r2SCAN+D4 gives Bi7IrSb24S48 [P1] an atomic volume of 25 Å^3/atom.
DFT (r2SCAN) gives Zr63Ga [Im-3m] (no spin) an atomic volume of 23 Å^3/atom.
DFT (r2SCAN) gives BiSc4Se3 [Pmmm] an atomic volume of 22 Å^3/atom.
DFT (r2SCAN) gives Ti2Nb3B6 [Cmmm] an atomic volume of 10 Å^3/atom.
r2SCAN+rVV10 gives Th3AsN3 [R-3] an atomic volume of 22 Å^3/atom.
DFT (r2SCAN) gives CaIrIn [Pnma] an atomic volume of 22 Å^3/atom.
DFT (r2SCAN) gives Rb2CO3 [P21/c] an atomic volume of 18 Å^3/atom. Experiment gives Rb2CO3 (P21/c) a volume of 17.97 Å³/atom (diffraction).
DFT (r2SCAN) predicts that SrCoAsH [P4/nmm] has an atomic volume of 17 Å^3/atom.
r2SCAN+rVV10 predicts that GdSeI [Pmmn] has an atomic volume of 36 Å^3/atom.
HSEsol gives Ba7CdAs16S32 [P1] an atomic volume of 26 Å^3/atom.
DFT (r2SCAN) gives Co3Ga2Ge [Cmmm] an atomic volume of 12 Å^3/atom.
r2SCANh predicts that W23TcN48 [C222] has an atomic volume of 21 Å^3/atom.
r2SCAN+rVV10 predicts that LiTlLaTe4 [P4/nmm] has an atomic volume of 31 Å^3/atom.
hybrid DFT (HSE06) gives CdAlSbTe [Pmn21] an atomic volume of 32 Å^3/atom.
DFT (r2SCAN) predicts that SrGa2Ge2O8 [C2/c] has an atomic volume of 15 Å^3/atom. When SrGa2Ge2O8 (P21/c) is measured, the volume is 14.68 Å³/atom (diffraction).
HSEsol gives Ag2HgGeSeS3 [Cm] an atomic volume of 23 Å^3/atom.
rev-vdW-DF2 predicts that (NS2)7(NTeS)(AsF6)8 [Cm] has an atomic volume of 16 Å^3/atom.
hybrid DFT (HSE06) gives Ba24Mn7SiO40 [I-4m2] an atomic volume of 17 Å^3/atom.
r2SCAN+rVV10 predicts that NaTaSb2 [R-3m] has an atomic volume of 24 Å^3/atom.
DFT (r2SCAN) predicts that Sc4HfN5 [R-3m] has an atomic volume of 11 Å^3/atom.
hybrid DFT (HSE06) gives Mo9O26 [P2/c] an atomic volume of 14 Å^3/atom. Experiment gives it a volume of 13.86 Å³/atom (diffraction).
HSE06+D3 gives YTe7S16 [R-3m] an atomic volume of 23 Å^3/atom.
DFT (r2SCAN) predicts that Nb3SnC [Cmcm] has an atomic volume of 16 Å^3/atom.
r2SCANh gives Y4Bi8Ta3NbO28 [P2/m] an atomic volume of 14 Å^3/atom.
DFT (r2SCAN) predicts that Zr4O [R-3] has an atomic volume of 19 Å^3/atom.
r2SCANh gives HfTi7(CO3)16 [P-1] an atomic volume of 12 Å^3/atom.
DFT (r2SCAN) gives Ti2IrGa3 [P63/mmc] an atomic volume of 15 Å^3/atom.
r2SCANh predicts that Si2Te [Cmcm] has an atomic volume of 27 Å^3/atom.
DFT (r2SCAN) gives TaPd6Zn [P4/mmm] an atomic volume of 15 Å^3/atom.
DFT (r2SCAN) gives Ba4ZnSi3 [Amm2] an atomic volume of 33 Å^3/atom.
DFT (r2SCAN) predicts that KMgP [P4/nmm] has an atomic volume of 25 Å^3/atom.
r2SCAN+rVV10 gives YInTe3 [Cmc21] an atomic volume of 36 Å^3/atom.